Calculated properties

AlB5N6 (P3m1), at 10 GPa | PET-OMat-S (machine-learned potential) | volume: 6.5 Å³ per atom
Sr3Sc2O5S (P4/mmm) | PET-MAD-S 1.6 (machine-learned potential) | volume: 16.2 Å³ per atom
Al2NP (Cm), -2% uniaxial strain along [100] | TM | volume: 14.4 Å³ per atom
Cs6Au2IBr3 (C2) | hybrid DFT (HSE06) | volume: 52.1 Å³ per atom
D022 Pt3Ta (I4/mmm) | DFT (LDA) | volume: 15.0 Å³ per atom; vs lab value: Pt3Ta (Pmmn): volume = 15.39 Å³/atom (diffraction)
monoclinic indium germanate | DFT-PBEsol | volume: 13.0 Å³ per atom; vs lab value: volume = 12.54 Å³/atom (diffraction)
Ir2Ru4WTa (C2/m) | MS-PBEl | volume: 14.3 Å³ per atom
Al5P2As3 (Imm2) | DFT (r2SCAN) | volume: 21.9 Å³ per atom
Sn5GeSi4C2 (Cm) | DFT-PBEsol | volume: 21.5 Å³ per atom
AlB2-type yttrium diboride (P6/mmm) | HSE12s | volume: 12.0 Å³ per atom; vs lab value: volume = 12.12 Å³/atom (diffraction)
Cu4PtNb (F-43m), +0.8% biaxial strain in the (110) plane | MACE-MPA-0 (machine-learned potential) | volume: 13.2 Å³ per atom
lithium manganese(III) oxide (P2/c) | PET-OMat-S (machine-learned potential) | volume: 9.7 Å³ per atom; vs lab value: LiMnO2 (Pmmn): volume = 9.23 Å³/atom (diffraction)
InAlSe2 (Cm) | DFT-PBEsol (remark: doubtful: it relaxed to a cell whose proportions differ from the given one's by over 8%) | volume: 22.5 Å³ per atom
AlAuSSe (I2_12_12_1) | DFT-PBEsol | volume: 22.0 Å³ per atom
B4P3N (Imm2), +2% biaxial strain in the (010) plane | r2SCAN+rVV10 | volume: 15.3 Å³ per atom
Cd5Se3Te2 (R3m) | bond-order (force field) | volume: 30.0 Å³ per atom
Al3TaTi2 (Cmmm) | DFT (r2SCAN) | volume: 16.2 Å³ per atom
Ag2AuSn2 (P3m1) | r2SCAN+SOC | volume: 22.0 Å³ per atom
AlCuCa (P-62m) | OFR2 | volume: 19.4 Å³ per atom
Y6Pt3Al2Ga (C2) | DFT (r2SCAN) | volume: 23.2 Å³ per atom
Al4N3Sb (Pm) | PET-OMat-S (machine-learned potential) | volume: 15.4 Å³ per atom
CuNi4Sc (F-43m) | hybrid DFT (HSE06) | volume: 12.3 Å³ per atom
Ni2Ga2Sn (P-3m1) | DFT (LDA) | volume: 14.7 Å³ per atom
SrZrO3 (Pnma), +1% biaxial strain in the (001) plane | DFT-PBEsol | volume: 13.8 Å³ per atom; vs lab value: unstrained SrZrO3 (Pnma): volume = 13.79 Å³/atom (diffraction)